Simulation summary

formula  symmetry  case  theory  result  experiment
VTa  Cmmm, orthorhombic  (100) slab, 9.6 Å thick film  MACE-MPA-0 (machine-learned potential)  specific surface energy 2.5 J/m^2  -
alpha-GeSe  -  ultrathin sheet, 3 monolayers  rev-vdW-DF2  CBM depth below vacuum 3.8 eV  GeSe (Pnma): electron affinity = 4.27 eV (ionisation energy less the band gap)
Al2RhRu  P4/mmm, tetragonal  (110) slab, 4.2 Å thick film  PBEsol  average DOS within approximately ±0.2 eV of the Fermi level 1.005 states/eV per atom  -
BiSbSTe2  -  ultrathin sheet  r2SCAN+rVV10  ionization potential (IP) 5.3 eV  -